Simulation summary

According to AM05, monoclinic YScC (space group P2/m, monoclinic) has a computed band gap of 0.00 eV. At the r2SCANh level, tetragonal ScAl<sub>4</sub>N<sub>5</sub> (space group I-4m2, tetragonal) (-2.25% uniaxial strain along [100], other dimensions held) shows a computed band gap of 3.70 eV. Experimentally, Al0.8Sc0.2N (alloy, P63mc) has a band gap of 5.0 eV (film, absorption edge from spectroscopic ellipsometry).